Compound & Theory & Volume [Å³ per atom] & lab value \\
\hline
rhombohedral potassium niobate & DFT (LDA) & 12.4 & KNbO3 (P4mm): volume 12.98 Å³/atom (diffraction) \\